DFT results

When CdGeP₂S₆ (R3) is calculated with GW (G₀W₀@r2SCAN), the calculated band gap is 2.98 eV. We ran HSE06 hybrid DFT on LaBi2O4Cl (P4/mmm) and found that its calculated band gap is 2.17 eV. Experiment gives LaBi2O4Cl (P21/c) a band gap of 2.79 eV (powder, optical absorption edge). We ran HSE06 hybrid DFT on In₃Te₄I (Cm) and found that its calculated band gap is 1.17 eV. When PbBeF₄ (I4₁/a) is calculated with DD-r2SCANH with spin-orbit coupling, the calculated band gap is 8.28 eV. When Ba₂BiBr (R-3m) is calculated with HSE06 hybrid DFT, the calculated band gap is 1.30 eV. We ran r2SCAN meta-GGA on Sr₃Cu₂Be₂As₄ (P-3m1) and found that its calculated band gap is 0.00 eV. We ran r2SCAN meta-GGA on TiNbCN (P4/mmm) and found that its calculated band gap is 0.00 eV. When LaIn₃ (Pm-3m) is calculated with r2SCAN meta-GGA, the calculated band gap is 0.00 eV. As measured, LaIn3 (Pm-3m) has a band gap of 0 eV (a metal, no gap). We ran r2SCAN+rVV10 on RbN₃ (P4/mmm) and found that its calculated band gap is 4.24 eV. We ran DFT (PBE) on TaCuZn (Imma) and found that its calculated band gap is 0.00 eV. We ran HSE06 hybrid DFT on CaMoN₂ (P6₃/mmc) and found that its calculated band gap is 0.47 eV. When Cs₂SeBr₂Cl₄ (I4/mmm) is calculated with DD-r2SCANH with spin-orbit coupling, the calculated band gap is 3.53 eV.